Simulation summary

DFT-PBEsol run on RhPt in R-3m, no. 166 finished: formation energy = -0.01 eV per atom
DFT-PBE run on CuZnO2 in P-6m2, no. 187 finished: density of states within about 0.2 eV of the Fermi level = 0.530 states/eV per atom, mean Fermi velocity = 2.829 10⁵ m/s, spin polarisation near the Fermi level = 7.37 %, largest spin moment on one atom = 0.088 μB
PBE+D3(BJ) run on AuAlI4 in C2/m, no. 12, at 3 GPa finished: volume = 29.5 Å³ per atom
GW (G0W0@PBE) run on zirconium(IV) silicate in I-4m2, no. 119 finished: calculated smallest direct gap = 5.359 eV
DFT-PBEsol run on NaNO2 in Imm2, +4.5% shear strain between [001] and [100] finished: lowest optical phonon at the zone centre (negative if imaginary) = 129.0 cm⁻¹, mean electronic relative permittivity = 2.281, long-wavelength refractive index (mean over directions) = 1.510 [experimental value: unstrained NaNO2 (Imm2): refractive index = 1.651 (at 589 nm, greatest principal value)]
DFT (LDA) run on BST 50/50 in P4/mmm, no. 123, +1.5% biaxial strain in the (001) plane finished: strain normal to the (001) plane = -0.909 %
rVV10 run on nickelous iodide in C2/m, no. 12, -0.8% uniaxial strain along [100] finished: lattice constant a = 6.835 Å, lattice constant b = 3.998 Å, lattice constant c = 6.484 Å, density = 5.857 g/cm³, mean distance to the nearest neighbour = 2.751 Å, shortest distance from I to its first shell of neighbours = 2.751 Å [experimental value: NiI2 (C2/m): a = 6.765, b = 3.919 Å (quoted from Kuindersma, on the paper's own axes); unstrained NiI2 (CdCl2 type, R-3m): density = 5.834 g/cm³ (298 K)]
DFT-PBEsol run on LuGdO3 in P3m1, no. 156, on the lattice of LaGdO3 finished: mean distance to the nearest neighbour = 2.299 Å, mean distance from the Lu site to its 7 nearest neighbours = 2.446 Å
rev-vdW-DF2 run on 1T-hafnium(IV) selenide in P-3m1, no. 164 finished: volume = 24.8 Å³ per atom
DFT-PBEsol run on NaYbSe2 in R-3m finished: lattice constant a = 4.020 Å, lattice constant c = 20.68 Å, density = 6.093 g/cm³, mean distance to the nearest neighbour = 2.846 Å [experimental value: a = 4.057 Å (single crystal, 298 K, single-crystal X-ray diffraction)]
MACE-MPA-0 (machine-learned potential) run on La2FeAlO6 in R-3, no. 148, +0.5% biaxial strain in the (0001) plane finished: volume = 11.9 Å³ per atom
DFT-PBEsol run on Au2CuSn3 in C2/m, no. 12, -3.6% biaxial strain in the (100) plane finished: calculated band gap = 0.00 eV
GW (G0W0@PBEsol) run on CdI2-type hafnium(IV) sulfide finished: calculated smallest direct gap = 2.689 eV
DFT-PBEsol run on Si2GeO6 in C2, no. 5, +0.8% biaxial strain in the (001) plane finished: volume = 13.2 Å³ per atom
rev-vdW-DF2 run on SnGe3SSe3 in Pm, no. 6, at 4 GPa finished: lattice constant a = 4.190 Å, lattice constant b = 3.852 Å, lattice constant c = 10.72 Å, density = 5.810 g/cm³, mean distance to the nearest neighbour = 2.540 Å, shortest distance from Ge to its first shell of neighbours = 2.386 Å
DFT-PBE run on ordered AlP0.625As0.375 in Pm, no. 6, on the lattice of Ga8P5As3 finished: calculated smallest direct gap = 1.716 eV
DFT-PBEsol run on TaW4C5 in P-6m2, no. 187, +3% biaxial strain in the (0001) plane finished: lattice constant a = 3.009 Å, lattice constant c = 14.05 Å, density = 14.71 g/cm³, mean distance to the nearest neighbour = 2.221 Å, shortest distance from W to its first shell of neighbours = 2.201 Å, longest distance from W to its first shell of neighbours = 2.238 Å
DFT-PBEsol run on CaAuAs in P63/mmc, no. 194 finished: lowest optical phonon at the zone centre (negative if imaginary) = -35.71 cm⁻¹
DFT (LDA) run on GaBPSb in P3m1, no. 156, +1.6% biaxial strain in the (10-10) plane, other dimensions held finished: energy relative to the unstrained cell = 7.137 meV/atom, mean in-plane stress, positive in tension = 3.737 GPa
DFT-PBE run on strontium cerium oxide in P3m1, no. 156, -3% biaxial strain in the (0001) plane finished: static dielectric constant = 22.7
PBE+D3(BJ) run on ordered SnS0.6Se1.4 in Cm, no. 8, +2.4% shear strain between [010] and [100] finished: mean distance to the nearest neighbour = 2.645 Å, shortest distance from Sn to its first shell of neighbours = 2.591 Å, longest distance from Sn to its first shell of neighbours = 2.753 Å
DFT-PBEsol run on Na6MnTe4 in P63mc, no. 186, spins alternating (0001) planes finished: volume = 29.7 Å³ per atom [experimental value: Na6MnTe4 (P63mc): volume = 31.36 Å³/atom (diffraction)]
DFT-PBE run on TiSi2O6 in C222, -1% biaxial strain in the (001) plane finished: volume = 15.9 Å³ per atom
revTPSS run on BaCuGaH6 in F-43m, no. 216, on the lattice of BaCuAlH6 finished: density of states within about 0.2 eV of the Fermi level = 0.115 states/eV per atom